* Zr<sub>2</sub>TiSnN<sub>4</sub>Cl<sub>4</sub> [Fmm2, orthorhombic]: PBE+rVV10L average electron effective mass 0.66 m_e
* HfSn<sub>2</sub>S<sub>6</sub> [C2/m, monoclinic], substitutional Br on the S site (next to 3 Sn), site fraction 1/18: PBE+D3(BJ) cell length a 13.37 Å, b-axis length 3.636 Å, lattice parameter c 8.740 Å, average nearest-neighbor distance at the 3-coordinate dopant site 2.866 Å, relative change in volume per atom 2.300 %
* In<sub>3</sub>Ga<sub>2</sub>AlN<sub>6</sub> [P3m1, trigonal], neutral N vacancy (site 2 of 6), 36-atom supercell: AM05 (remark: doubtful) net spin magnetic moment per cell 0.000 Bohr magnetons, maximum local spin moment 0.000 Bohr magnetons
* MoN [P63/mmc], neutral N vacancy, under -0.8% of biaxial strain in the (0001) plane, 32-atom cell, Mo-rich: DFT (r2SCAN) ΔE<sub>f</sub> 0.5 eV
* WMo [Imma, orthorhombic], (001)-oriented surface, 13.3 Å slab: DFT (r2SCAN) DOS near E<sub>F</sub> (about ±0.2 eV) 0.610 states/eV per atom
* SnGe<sub>4</sub> [C2/m, monoclinic], neutral Sn on the Ge site (site 2 of 4), 30-atom supercell: DFT-PBE DOS near E<sub>F</sub> (about ±0.4 eV) 0.059 states/eV per atom
* CuAg3Br4 [P-43m]: r2SCAN+D4 ΔH<sub>f</sub> -0.5 eV/atom
* In<sub>4</sub>TeSe<sub>2</sub>S [Pm, monoclinic]: r2SCAN+D4 direction-averaged hole mass m<sub>h</sub> (harmonic mean) 0.278 m_e, highest Γ-point phonon frequency of the simulation cell 270.8 1/cm
* rubidium tetrachlorocadmate (Rb<sub>2</sub>CdCl<sub>4</sub>) [I4/mmm, tetragonal], (100)-oriented surface, 7.8 Å slab: DFT-PBE CBM depth below vacuum 2.8 eV
* Al<sub>2</sub>InGaO<sub>6</sub> [P-3m1, trigonal], (10-10)-oriented surface, 8.2 Å slab: revPBE valence band maximum below the vacuum level 5.8 eV
* Nb<sub>4</sub>C<sub>2</sub>PS [P-6m2, hexagonal], (11-20)-oriented surface, 8.3 Å slab: DFT-PBE E<sub>surf</sub> 2.2 J/m2
* GeFe<sub>2</sub>O<sub>4</sub> [Fd-3m, cubic]: PW91 DOS near E<sub>F</sub> (about ±0.4 eV) 0.462 states/eV per atom, spin polarization around the Fermi energy -99.11 %, maximum local spin moment 3.569 Bohr magnetons [expt.: ordered moment 4.05 μB (for Fe, the largest amplitude of a modulated moment, at 1.8 K, by neutron diffraction, on a powder)]
* InAlN<sub>2</sub> [Cm, monoclinic], with +1% equibiaxial strain parallel to (10-10) in the ordered crystal's frame: HSE06@PBE calculated widest gap in the density of states around E<sub>F</sub> 1.923 eV, calculated E<sub>LUMO</sub> − E<sub>HOMO</sub> 1.923 eV [expt.: Al0.5In0.5N (alloy, wurtzite, P63mc): optical gap 2.56 eV (film, sputtered on sapphire, degenerate n-type 10^20-10^21 cm-3, Burstein-Moss shifted)]
* Zr<sub>2</sub>NiZnAl<sub>2</sub> [C2/m, monoclinic], (010)-oriented surface, 3.8 Å slab: DFT-PBEsol E<sub>vac</sub> − E<sub>F</sub> 4.1 eV
* GeSi3 [P3m1], neutral Si vacancy (site 6 of 12), 48-atom cell: DFT (r2SCAN) mean radial shift ⟨Δr⟩ of the defect's first neighbours (negative if inward) -0.088 Å, maximum atomic displacement in the host lattice 0.337 Å
* HfWTi<sub>2</sub>O<sub>8</sub> [Cmm2, orthorhombic], neutral Ti vacancy (site 2 of 2), 24-atom cell, chemical potentials of the pure elements: DFT (r2SCAN) (remark: doubtful: it includes the strain energy of another functional's geometry) ΔE<sub>f</sub> 4.3 eV
* TiZr<sub>2</sub>SiO<sub>8</sub> [C2/m, monoclinic]: DFT-PBEsol calculated electronic band gap 1.4 eV
* L11 PtPd [R-3m, rhombohedral], (11-20)-oriented surface, 9.6 Å slab: DFT-PBEsol avg. NN distance r<sub>NN</sub> 2.669 Å, extent of the slab's atomic coordinates along the surface normal 8.205 Å, shortest interatomic distance d<sub>min</sub> 2.620 Å
* beta-sodium tetrahydroborate [P4<sub>2</sub>/nmc, tetragonal], (001)-oriented surface, 8.7 Å slab: PBEsol+D3(BJ) E<sub>surf</sub> 0.3 J/m2
* CoCuAl [I4mm, tetragonal], (100)-oriented surface, 7.2 Å slab: DFT-PBEsol (remark: doubtful: it includes the strain energy of another functional's geometry) E<sub>surf</sub> 2.4 J/m2
* ZnS [P42/mnm], (001) surface, 7.6 Å film: DFT (r2SCAN) valence band maximum below the vacuum level 6.4 eV [expt.: ZnS (phase not stated): ionisation energy 7.5 eV (photothreshold)]
* Bi<sub>2</sub>Sb<sub>2</sub>SeTe<sub>5</sub> [Cm, monoclinic]: PET-OMAD-S (machine-learned potential) bulk modulus 33 GPa
* tungsten carbide (WC) [Cmcm, orthorhombic], (001)-oriented surface, 8.9 Å slab: PET-OMAD-S (machine-learned potential) E<sub>surf</sub> 3.3 J/m2 [expt.: WC (P-6m2): mean surface energy 2.8 J/m²]
* AuCrS2 [R-3m], neutral Cr vacancy, 32-atom cell, from the pure elements: WC (remark: doubtful: it includes the strain energy of another functional's geometry) ΔE<sub>f</sub> 3.5 eV
* gallium(II) sulfide (GaS) [R-3m, rhombohedral], free-standing 2D crystal, thickness of 3 layers: revPBE+D3(BJ) calculated direct band gap 1.972 eV [expt.: GaS (3-layer polytype, R-3m): band gap 2.55 eV (film, room-temperature photoluminescence)]
* Zn<sub>6</sub>Se<sub>3</sub>Te<sub>2</sub>S [P1, triclinic]: DFT-PBEsol volume per atom 21 Å³/atom
* TiSb2 [I4/mcm], neutral H interstitial, 24-atom cell: DFT-PBE DOS near E<sub>F</sub> (about ±0.4 eV) 0.435 states/eV per atom
* MgZnO<sub>2</sub> [R-3m, rhombohedral], substitutional Al on the Zn site, site fraction 1/8: DFT (r2SCAN) calculated widest gap in the density of states around E<sub>F</sub> 2.840 eV, calculated E<sub>LUMO</sub> − E<sub>HOMO</sub> 0.000 eV [expt.: Mg0.5Zn0.5O (alloy): band gap 4.5 eV (film, metastable solid solution)]
* zinc(II) selenide (ZnSe), (10-10)-cut slab, approx. thickness 10 Å, Te instead of the outermost Se: PBE0@PBE valence band maximum below the vacuum level 5.9 eV
* InAl<sub>2</sub>P<sub>3</sub> [P3m1, trigonal], (11-20)-oriented surface, 8.0 Å slab: DFT (LDA) calculated electronic band gap 1.4 eV
* chalcopyrite MgSnAs<sub>2</sub>, (110)-oriented surface, 10.8 Å slab: HSE06@PBE calculated electronic band gap 1.4 eV
* ScBiSb2Te6 [Cm]: rVV10 volume per atom 34 Å³/atom